According to r²SCAN, Sr3Cu2O4F2 [I4/mmm] has an antiferromagnetic ordering temperature of 224 K, a magnetic ordering temperature in the mean-field approximation of 403 K, a Curie–Weiss θ of -321 K, a magnon bandwidth W of 544 meV and a spin-wave velocity v_sw (maximum) of 160 km/s. At the r2SCAN+rVV10 level, Cd1 F1 K1 Se1 [P6_3mc] shows a CBM effective mass of 0.23 mₑ. According to r²SCAN, IrPt intermetallic [P4/nmm] has a mean atoms-in-molecules (AIM) basin volume for Ir of 14.1 Å³ and a mean atoms-in-molecules (AIM) basin volume for Pt of 15.4 Å³. According to r²SCAN, SrIrZn2Ga [P4/mmm] has an imaginary dielectric function ε_2 (interband only) at 0.5 eV of 0.65, an imaginary dielectric function ε_2 (interband only) at 0.75 eV of 0.70, an imaginary dielectric function ε_2 (interband only) at 1 eV of 1.3, an imaginary dielectric function ε_2 (interband only) at 1.25 eV of 3.1, an imaginary dielectric function ε_2 (interband only) at 1.5 eV of 4.5 and an imaginary dielectric function ε_2 (interband only) at 2 eV of 8.3. According to GW (G0W0@r2SCAN), LiTiO(PO4) [Pnma] has a calculated direct band gap of 6.11 eV, a quasiparticle weight at the valence band maximum of 0.77 and a QP weight at the CBM of 0.74. At the r²SCAN level, Ca1 Cr1 O1 Te2 [C2/m] shows an avg. Bader charge (Ca) of 1.53 e, an avg. Bader charge (Cr) of 1.18 e, an avg. Bader charge (O) of -1.38 e and an avg. Bader charge (Te) of -0.66 e. According to r²SCAN, As1 Ga1 Hf4 N2 [P-6m2] has a volume-normalised absorption cross-section of a small spherical particle in water over 400–700 nm of 14 μm²/μm³ and a volume-normalised absorption cross-section of a small spherical particle in water over 700–1350 nm of 5.2 μm²/μm³. At the r²SCAN level, O8 P2 Pb1 Ti1 [C2/c] shows a B_0 of 62 GPa. At the r²SCAN level, Y2FePt3Ge4 [P-4m2] shows a volume per atom of 18.1 Å3/atom. According to r²SCAN, ordered Ta0.5Nb0.5W7 [Cmmm] has a ρ × λ (worst axis) of 12.0 ×10⁻¹⁶ Ω m². At the HSE06 level, Li3GaRh2O6 (lithium gallium rhodium oxide) [C2/m] shows a calculated band-gap energy of 3.83 eV. At the r²SCAN level, K3Sc3TcO8 (potassium scandium technetium oxide) [R-3m] shows a conduction-band effective mass parallel to the ab plane of 3.7 mₑ and an effective mass of electrons along the crystallographic c axis of 6.0 mₑ. At the r2SCAN + spin-orbit coupling level, Ra2CaWO6 (radium calcium tungsten oxide) [Fm-3m] shows a valence-band spin splitting Δ_v of 0.00 meV, a coefficient α of the SOC-induced valence-band spin splitting of 0.00 eV Å, a CB spin splitting of 0.00 meV and a k-linear conduction-band spin-splitting coefficient of 0.00 eV Å. At the r²SCAN level, α-elemental cerium shows a real part of the dielectric function at 633 nm of -15 and an imaginary part of the dielectric function at 633 nm of 45. According to r2SCAN+rVV10, Rb3Sc3PaTe8 (rubidium scandium protactinium telluride) [R-3m] has a mean atoms-in-molecules (AIM) basin volume for Rb of 30.0 Å³, a mean atoms-in-molecules (AIM) basin volume for Sc of 12.0 Å³, a mean atoms-in-molecules (AIM) basin volume for Pa of 23.2 Å³ and a mean atoms-in-molecules (AIM) basin volume for Te of 47.8 Å³. According to HSE06, Ba2MgMoO6 [Fm-3m] has a calculated direct band gap of 3.51 eV and a calculated band gap with SOC of 3.45 eV. In experiments on it, the band gap is 2.7 eV (powder, diffuse reflectance). At the r2SCAN+U level, AuV2O6 (gold vanadium oxide) [C2/c] shows a spacing between the uppermost valence band and the next one of like spin of 0.04 eV. According to r2SCAN+rVV10, C16H17NO2 [P-1] has a calculated direct band gap of 3.11 eV. At the r²SCAN level, B3 Eu5 F1 O9 [Pnma] shows an absolute difference between majority- and minority-spin VBM energies of 4.47 eV and a spin splitting between the conduction band edges of 0.31 eV. According to r2SCAN + spin-orbit coupling, MnPd4Au intermetallic [C2/m] has a magnetocrystalline anisotropy energy per unit volume of 0.023 MJ/m³ and a magnetocrystalline anisotropy (MCA) of 0.013 meV per magnetic atom. At the r²SCAN level, CsCl-type LiPb (remark: metallic, and in good metals electrons carry most of the heat) shows a bulk/shear modulus ratio of 3.29, a speed of longitudinal sound waves of 2.49 km/s, a shear sound velocity of 1.16 km/s, an average acoustic velocity of 1.31 km/s, a θ_D of 138 K and a minimum lattice thermal conductivity κ_min of 0.34 W/(m K). At the r2SCAN + spin-orbit coupling level, Ba2HfTiO6 (barium hafnium titanium oxide) [P4mm] shows a valence-band spin splitting Δ_v of 0.00 meV and a CB spin splitting of 0.00 meV. According to r2SCAN+rVV10, C9H19ClN2O2S2Si [Pc] has a H–C nearest-neighbor distance of 1.09 Å, a C–O nearest-neighbor distance of 1.28 Å, a N–C nearest-neighbor distance of 1.31 Å, a C–S nearest-neighbor distance of 1.80 Å, a Si–O nearest-neighbor distance of 1.84 Å and a H–Cl nearest-neighbor distance of 2.41 Å. At the r²SCAN level, TaGe [Immm] shows a lightness in the CIE L*a*b* color space of 76, a color coordinate a* of 4, a CIELAB b* of 4 and a chroma (C*_ab) of 5. At the r²SCAN level, Gd3 I1 O8 [Cmcm] shows a formation energy per atom of -2.57 eV atom⁻¹. At the r²SCAN level, Ni3Pd2Se8 (nickel palladium selenide) [C2/m] shows a volume per atom of 19.0 Å3/atom. At the r²SCAN level, SrRuGa6 intermetallic [P4/mmm] shows a reflectivity (450 nm) of 49 %, a reflectivity (550 nm) of 51 %, a reflectivity (633 nm) of 62 % and a reflectivity (650 nm) of 65 %. At the r²SCAN level, CaTa2Ru3 intermetallic [P4/mmm] shows a Ta 5d orbital occupancy per atom of 3.7, an occupied Ta 5d band center relative to the Fermi level of -3.65 eV, a Ru 4d orbital occupancy per atom of 7.5 and an occupied Ru 4d band center relative to the Fermi level of -2.99 eV. At the r2SCAN+rVV10 level, Au1 Br3 H4 N1 [Pmc2_1] shows a shear modulus of 8.3 GPa, an E-modulus of 22.1 GPa, a Poisson's ratio of 0.33, a mass per unit volume of 4.77 g/cm³, a bulk modulus −V(∂P/∂V) of 19.5 GPa and a universal elastic anisotropy index of 6.0. At the r2SCAN+rVV10 level, silver zinc iodide [Pmn2_1] shows an a-axis hole effective mass of 0.79 mₑ, a m_h* along c of 1.9 mₑ and a m_h* (∥ b) of 2.1 mₑ. At the r2SCAN+U level, C1 K2 Ni1 O7 P1 [P2_1/m] shows a conduction-band density-of-states effective mass of 18 mₑ, a CB effective density of states at room temperature of 1.9e+21 cm^-3, a separation between the lowest conduction band and the next one of the same spin of 0.02 eV, an effective mass of a hole (m*_h) of 14 mₑ, a DOS effective mass m*_DOS (holes) of 11 mₑ and an effective valence band density of states (300 K) of 8.6e+20 cm^-3. According to r²SCAN, Co2PdGe2 (cobalt palladium germanide) [P4/mbm] has a calculated band-gap energy of 0.00 eV.